Computed values

Formula, Space group, System, Theory, Remark, Result, observed
TiMo2TaTe8, Pmm2, -, LDA+U, -, calculated VBM–CBM gap 0.00 eV, -
intermetallic MnCo3Ni, R3m, at 6 GPa, MEAM (force field), -, atomic volume 10.9 Å³/atom, -
cadmium tin arsenide (CdSnAs2), P-4m2, -, SevenNet-l3i5 (machine-learned potential), -, bulk modulus B 48 GPa, -
calcium cobalt lead oxide (Ca7CoPb2O12), C2, -, PBE+U, -, maximum spin magnetic moment on a single atom 2.650 μ_B, -
ordered Sn0.75Si0.75Ge0.5C, Cm, -, PBEsol, -, atomic volume 16.1 Å³/atom, -
Ga3As2Sb, I-4m2, -, r2SCAN, -, "mass density 5.384 g/cm^3; mean nearest-neighbour distance 2.503 Å; lattice parameter along the a axis 4.125 Å; c lattice constant 17.43 Å; ⟨dNN⟩ (Ga site, 4-fold coordination) 2.524 Å", -
ordered K0.5Li0.5NbO3, R3, -, PBE, -, electron effective mass m* 1.13 m_0, -
Al4PAsSb2, P3m1, -, PET-MAD-S 1.6 (machine-learned potential), -, ΔHf -0.39 eV atom⁻¹, -
α-SnO, -, initial space group Cmce, optB86b-vdW, doubtful, atomic volume 17.5 Å³/atom, "volume 18.13 Å³/atom (296 K, diffraction)"
LiCH3S3, Pna21, -, PBE+D3(BJ), -, ΔHf -0.27 eV atom⁻¹, -
lithium copper nickel fluoride (LiCu2NiF7), C2/c, -, PBE+U, -, maximum spin magnetic moment on a single atom 1.830 μ_B, -
intermetallic Fe4Pd, R-3m, -, BLYP, doubtful: it includes the strain energy of another functional's geometry, ΔHf 0.05 eV atom⁻¹, -